| crystal | space group | system | functional | remark | result | lab value |
|---|---|---|---|---|---|---|
| Si: silicon with 1 B and 3 O added, and 1 Si removed, in charge state −1, structure 70e300 | - | - | Our DFT code (PBEsol) | - | energy referenced to the starting point -0.44 eV | - |
| Ba3V2O8 | R-3m | - | r²SCAN | - | high-frequency dielectric constant ε∞ (r2SCAN) 3.68 | - |
| isolated Sb atom in bulk Ag subjected to −1 GPa at 390 °C | - | - | PBEsol energies in the five-frequency model | positive pressure is hydrostatic tension | diffusion activation energy Q_solute 1.67 eV | - |
| trigonal Y2Ge3Cl12 | P-3, trigonal | - | HSE | - | theoretical electronic band gap 4.1 eV | - |
| tetragonal LaGaSi | I41md, tetragonal | - | r²SCAN | - | volume 22 Å³ per atom | - |
| tetragonal HfNiCuSi2 | P4/nmm, tetragonal | - | r²SCAN | - | heat of formation -0.6 eV per atom | - |
| rhombohedral LaTh3N5 | R3m, rhombohedral | - | HSE | - | theoretical smallest direct gap 2.60 eV | - |
| tetragonal Pt2Be | I4/mmm, tetragonal | (105) facet | GGA-PBE | - | vacuum work function 5.2 eV | - |
| orthorhombic TlOCl | Pmmn, orthorhombic | - | HSE06+D3 | - | total magnetic moment per atom 0.0 μB per atom | - |
| tetragonal Nb5GaSn2 | I4/mcm, tetragonal | - | r²SCAN | - | volume 18 Å³ per atom | volume = 18.13 Å³/atom (diffraction) |
| IrPS | P213 | - | r²SCAN | - | shear modulus μ 139 GPa; elastic modulus 341 GPa | - |
| hexagonal Ca6IrPt2 | P-62m, hexagonal | - | r²SCAN | - | heat of formation -0.7 eV per atom | - |
| ZnTe grown at 720 °C (anion share 1) with Li at a doping level of 10^16 cm⁻³ | - | - | VASP (PBEsol with hybrid band edges) | - | log₁₀ of the valence-band hole concentration in cm⁻³ 16.95; common logarithm of the compensating charge per cubic centimetre 14; log10 of the solid solubility limit in atoms/cm³ 20.48; dopant supersaturation -0.941 eV | - |
| tetragonal Mg2Rh2Al | I4/mmm, tetragonal | - | r²SCAN | - | volume 15 Å³ per atom | - |
| orthorhombic K2Pt2Sn | Immm, orthorhombic | - | GGA-PBE | - | mass per unit volume 7.05 g cm⁻³; ΔE vs. competing phases -22 meV per atom; cohesive energy 3.50 eV per atom; density of states at the Fermi energy 0.50 per eV per atom | - |
| Sc-first Y3Si5/Si interface with 1/3 In in plane 1 and a doping concentration of 2.5 × 10²⁰ cm⁻³ | - | - | GGA-PBEsol | - | work of separation 2.80 J m-2 | - |
| tetragonal NiThN2 | I4/mcm, tetragonal | - | r²SCAN | - | total magnetic moment per atom 0.0 μB per atom | - |
| H3CO–Si(O)(O)–Si–NH2 dimers at +0.5% strain | - | - | r2SCAN ΔSCF with a full core hole | - | O 1s BE shift 0.34 eV; Si 2p binding energy shift of the left atom 2.56 eV; Si 2p CLS (right atom) 0.81 eV | - |
| monoclinic Ta3S2 | P2/c, monoclinic | - | r²SCAN | - | bulk modulus (K) 114 GPa; shear modulus μ 67 GPa; elastic modulus 168 GPa | - |
| ATO-type AlPO4 at 325 K and 4 bar | - | - | PBE-D3(BJ) | - | excess energy over the quartz structure 8.06 kJ/mol per T | - |
| tetragonal Y2MgSn2 | P4/mbm, tetragonal | - | r²SCAN | - | heat of formation -0.7 eV per atom | - |
| trigonal Be2ThN2 | P-3m1, trigonal | (11-22) facet | r²SCAN | - | vacuum work function 2.7 eV | - |
| RbH | Pm-3m | - | r2SCAN+rVV10 | - | total magnetic moment per atom 0.0 μB per atom | - |
| orthorhombic LuBiO4 | Cmmm, orthorhombic | - | HSE | - | theoretical electronic band gap 1.6 eV | - |
| tetragonal Nb4Ni5Ge5 | I-4, tetragonal | - | a learned potential, on a structure that the potential relaxed and DFT didn't | - | mean atomic volume of the structure optimised with a machine-learned potential and not with DFT 16.13 Å³ per atom; E_f (MLIP energy and geometry, not DFT-relaxed) -0.321 eV per atom; ML-potential decomposition energy (negative if stable, structure relaxed by the potential and not by DFT) 201 meV per atom | - |
| hexagonal BaPtP | P-6m2, hexagonal | (11-22) facet | r²SCAN | - | vacuum work function 3.0 eV | - |
| monoclinic Tb2Mg3Ni3 | Cm, monoclinic | (001) facet | RPBE | on the Tb side of (001), nearest to Ni | RPBE activation energy for N2 dissociation from the gas phase 0.64 eV; RPBE activation energy for N2* dissociation 1.24 eV; DFT-RPBE transition state energy for dissociative chemisorption of N2 0.64 eV; final-state energy EFS for N2 dissociation (adjacent fragments, RPBE) -0.72 eV | - |
| spinel NiMn3O8 | P4332, cubic | - | r2SCAN+U | the magnetic order is undecided | total magnetic moment per atom 0.8 μB per atom | - |
| SnSe grown at 700 °C (anion share 1) with Na at a doping level of 10^20.03 cm⁻³ | - | - | VASP (PBEsol) | - | log₁₀ of the valence-band hole concentration in cm⁻³ 20.52; EA − EV 0.00147 eV; common logarithm of the compensating charge per cubic centimetre 15.78; log10 of the solid solubility limit in atoms/cm³ 20.87; dopant supersaturation -0.321 eV | - |
| tetragonal RbNaO | P4/nmm, tetragonal | - | HSE | - | theoretical electronic band gap 3.8 eV | - |
| tetragonal MgPd2Be2 | I4/mmm, tetragonal | - | the learned potential PET-MAD, at its own relaxed structure and not DFT's | - | mean atomic volume of the MLFF-optimized structure 13.24 Å³ per atom; MLIP formation energy (MLIP-relaxed structures) -0.347 eV per atom; ML-potential decomposition energy (negative if stable, all structures relaxed with the same potential) 224 meV per atom | - |
| anatase TiO2 | I41/amd, tetragonal | - | r²SCAN | - | heat of formation -3.3 eV per atom | formation enthalpy = -224.6 kcal/mol (anatase, 298 K) |